According to HISS, Ta2FeCu in P4/mmm has a V/N of 15 A^3/atom.

According to r2SCAN meta-GGA, A15 Ta3Au in Pm-3n (-2.4% uniaxial strain along [110]) has a V/N of 18 A^3/atom. Measurements on unstrained Ta3Au (Pm-3n) find a volume of 17.78 Å³/atom (diffraction).